DFT results

BaSrTi2O6 (BST50) (P4mm) | DFT (PBEsol) | me* 0.57 m_0
SnSi4Ge5 (Cm), [001] axis strained uniaxially by +0.8% | GFN1-xTB (tight binding) (remark: doubtful) | me* 0.35 m_0
GeSiO4 (P-6m2) | LAK | me* 0.54 m_0
LuAlNb2O8 (Cm) | DFT (PBE) | me* 1.28 m_0
TiSiO4 (titanium orthosilicate) (Pmn2_1) | r2SCAN meta-GGA | me* 1.24 m_0
Ba2YNbO6 (BYNO) (Fm-3m) | DFT (PBE) (remark: doubtful) | me* 0.68 m_0
W3MoSe6Te2 (P3m1) | DFT-LDA | me* 0.53 m_0
Al4P2AsSb (Cm) | DFT-LDA (remark: doubtful) | me* 0.32 m_0
Cu2AlGaO4 (P-3m1) | DFT-LDA | me* 0.55 m_0
Mo4SeTe7 (P3m1) | DFT-LDA (remark: doubtful) | me* 0.52 m_0
HfZrO4 (R-3m) | r2SCAN meta-GGA | me* 0.96 m_0
TaNb2PO10 (Pm) | MS2 (remark: doubtful) | me* 1.77 m_0
alpha-cristobalite-like carbon dioxide, biaxially strained by -1.2% in the (001) plane | PBEsol+D3 | me* 1.09 m_0
NbSe2Br2 (C2/m) | r²SCAN+D3(BJ)-ATM (remark: doubtful) | me* 0.57 m_0
BiSb3Te6, sheet, +0.5% biaxial strain in its plane | DFT (PBEsol) | me* 0.09 m_0
cubic strontium titanate, external pressure of 1.5 GPa | TASK | me* 0.64 m_0; vs observed: SrTiO3 (Pm-3m): electron mass = 1.8 mₑ (roughly, a density-of-states mass, at light doping, below 9 K, from the electronic specific heat, on Nb-doped single crystals)
In9Al2GaTe3Se9 (P31m), +2% (0001) biaxial strain, out-of-plane dimension fixed | PBE+D3(BJ) (remark: doubtful: the gap is so narrow that the bands may be inverted) | me* 0.07 m_0
CsAsF6 (cesium hexafluoroarsenate) (R-3), same cell size and shape as RbAsF6 | r2SCAN meta-GGA | me* 0.88 m_0
ScGaGeSiO7 (P1), biaxially strained by -1% in the (001) plane | DFT (PBEsol) | me* 0.44 m_0
anti-Ruddlesden-Popper Sr4P2O (I4/mmm), biaxially strained by +1.5% in the (001) plane | revPBE+D3(BJ) | me* 0.31 m_0
Ge2Y2Te5 (P-3m1) | r2SCAN meta-GGA | me* 0.71 m_0
Ge3HfO8 (C2/m) | LDA+U | me* 0.29 m_0
Al3GaSb2As2 (Cmm2), +3.6% (001) biaxial strain, out-of-plane dimension fixed | DFT-LDA (remark: doubtful: the gap is so narrow that the bands may be inverted) | me* 0.11 m_0
InAl4Sb5 (R3m) | vdW-DF2 | me* 0.06 m_0
Rb2Au2I5Cl (Cm), -1% biaxial strain in the (100) plane | DFT (PBEsol) | me* 0.12 m_0
CaCd2P2 (P-3m1) | DFT (PBE) | me* 0.12 m_0
Ba2BiTaO6 (Amm2) | r²SCAN+rVV10 (remark: doubtful) | me* 4.41 m_0
Bi2O2Se (bismuth oxyselenide) (I4/mmm), external pressure of 1.5 GPa | DFT (PBEsol) | me* 0.16 m_0; vs observed: Bi2O2Se (tetragonal anti-ThCr2Si2 type, I4/mmm) at ambient pressure: electron mass = 0.17 m_e (single crystal, in the basal plane, Shubnikov-de Haas)
Sn3GeO4 (C2/m) | rev-vdW-DF2 | me* 0.30 m_0
Ge2STe (Cm) | DFT (PBEsol) | me* 0.15 m_0
PbTi2SiO8 (P3m1), external pressure of 4 GPa | rVV10 | me* 0.86 m_0
Ga2AlSb3 (P3m1) | PBE+D3(BJ) | me* 0.03 m_0